DFT results

Measurements on unstrained SrSnO3 (Pnma) find a volume of 13.13 Å³/atom (diffraction). Calculations on cubic strontium stannate [#221] (+2% strain applied along the [001] axis) with rev-vdW-DF2 yield a volume of 14 Å³/atom.
Calculations on In$_2$NAs [#31] ((001)-plane biaxial strain: +2.4%) with MACE-MPA-0 (machine-learned potential) yield a volume of 22 Å³/atom.
Experiment gives unstrained CdTe (F-43m) a volume of 34.01 Å³/atom (diffraction). Calculations on cadmium telluride ((111)-plane biaxial strain: +3%) with GGA-PBE yield a volume of 38 Å³/atom.
With GGA-PBEsol, we obtain for Fe$_2$Co$_3$Ga [#123] ((100)-plane biaxial strain: +1.5%) a volume of 11 Å³/atom.
With PET-MAD-S 1.6 (machine-learned potential), we obtain for SnGeO4 [P21/c] (+1% biaxial strain in the (001) plane) a volume of 11 Å³/atom.
Experimentally, unstrained SiO2 (P3121) has a volume of 12.58 Å³/atom (diffraction). Calculations on α-quartz silica [#154] (-2% strain applied along the [0001] axis) with WC yield a volume of 13 Å³/atom.
With GGA-PBE, we obtain for BC$_2$N [#17] ((010)-plane biaxial strain: -1.6%) a volume of 6 Å³/atom.
With GGA-PBE, we obtain for HfTaNb$_2$N$_4$ [#187] (P$\bar{6}$m2 chemical order, 20% hetero-pairs) a volume of 11 Å³/atom.
As measured, KBiS2 (R-3m) has a volume of 27.18 Å³/atom (293 K, diffraction). With GGA-PBE, we obtain for β-potassium bismuth sulfide a volume of 28 Å³/atom.
With GGA-PBEsol, we obtain for MnCoAl$_2$ [#123] ((110)-plane biaxial strain: -2.4%) a volume of 11 Å³/atom.
With rigid-ion Morse (force field), we obtain for BST50 [#6] (6 GPa) a volume of 12 Å³/atom.
Calculations on HgPtF6 [R-3m] with SevenNet-0 (machine-learned potential) (remark: doubtful: it relaxed to a cell whose proportions differ from the given one's by over 8%) yield a volume of 18 Å³/atom.